DFT results

crystal	symmetry	case	functional	volume [Å³/atom]	observed
As2Os2O7	Fd-3m	-	DFT (PBEsol)	11	-
Al$_3$GaPSbAs$_2$	Amm2, #38	+1.2% (001) biaxial strain	DFT (PBE)	25	-
Sn$_8$PtPd	C222, #21	-1.5% [100] uniaxial strain	DFT (PBE)	25	-
W$_2$Ni	Fm-3m, #225	-	DFT-LDA	15	-
Ru$_4$Ge$_3$C	R3, #146	+1.5% [0001] uniaxial strain	PET-OMat-S (machine-learned potential)	14	-
Cd$_5$S$_2$Se$_2$Te	R3m, #160	-	DFT (PBE)	30	-
As$_2$AlB$_3$N$_6$	P3m1, #156	-	r2SCAN+D3(BJ)	11	-
Pt$_3$SnSe$_8$	C2/m, #12	+2% (100) biaxial strain	PBE+D3(BJ)	21	-
Sr$_4$GeBr$_4$	P-43m, #215	-	DFT (PBEsol)	40	-
ZnCdSSe	P3m1, #156	+0.75% (0001) biaxial strain	DFT (PBEsol)	24	-
CdSiAs$_2$ (cadmium silicon arsenide)	P3m1, #156	P = 3 GPa	PET-MAD-S 1.6 (machine-learned potential)	24	-
GeSi$_3$	P2/m, #10	+2.4% (001) biaxial strain	Tersoff (force field)	21	-
Pb2InAsO6	P4/mmm	-	DFT-LDA	13	-
SrCaGa2H2F8	I4/mmm	+2% biaxial strain in the (100) plane	PET-OMat-S (machine-learned potential)	14	-
NiPt$_2$CoSi$_2$	R3m, #160	P = 20 GPa	DFT (r2SCAN)	13	-
Ag	Fm-3m	at 9 GPa	DFT (r2SCAN)	16	Ag (Fm-3m) at ambient pressure: volume = 17.06 Å³/atom (diffraction)
Ir$_3$RuO$_8$	R-3, #148	-	DFT (PBE)	10	-
PtSnS$_4$	P2/m, #10	-1% (100) biaxial strain	PBE+D3(BJ)	20	-
NbTaAl$_2$S$_8$	C2, #5	-3% (001) biaxial strain	MACE-MPA-0 (machine-learned potential)	27	-
GeSiO$_4$	Cmmm, #65	+1% [010] uniaxial strain	DFT-LDA	8	-
theta-Al2O3	C2/m	+2% biaxial strain in the (001) plane	PET-OMAD-S+D3(BJ) (machine-learned potential)	10	unstrained Al2O3 (C2/m): volume = 9.37 Å³/atom (diffraction)
VTiHf$_2$Si$_4$	Pmm2, #25	-	MACE-MPA-0 (machine-learned potential)	16	-
ZrHfC$_2$	R-3m, #166	-3.6% [1-100] uniaxial strain	PET-OMat-S (machine-learned potential)	13	-
NiPtTi$_2$Si$_2$	Pmn2$_1$, #31	+0.75% (010) biaxial strain	BLYP	15	-
GaPb	I-4m2, #119	-	optB86b-vdW	26	-
w-boron nitride	-	-	rev-vdW-DF2	6	BN (F-43m): volume = 5.91 Å³/atom (diffraction)
GeSb$_2$S$_4$	I-4m2, #119	P = 4 GPa	WC	22	-
Fe$_2$BiTiO$_6$	R3, #146	P = 9 GPa	PET-OMat-S (machine-learned potential)	11	-
Ga$_2$AlIn$_3$N$_6$	P31m, #157	-	DFT (r2SCAN)	13	-
In$_2$O$_3$ (indium oxide)	Pnma, #62	-	DFT (r2SCAN)	12	In2O3 (R-3c): volume = 12.61 Å³/atom (diffraction)
γ-germanium nitride	-	-	DFT (PBEsol)	10	-
Al$_2$NiTa	I4/mmm, #139	-	PET-OMat-S (machine-learned potential)	15	-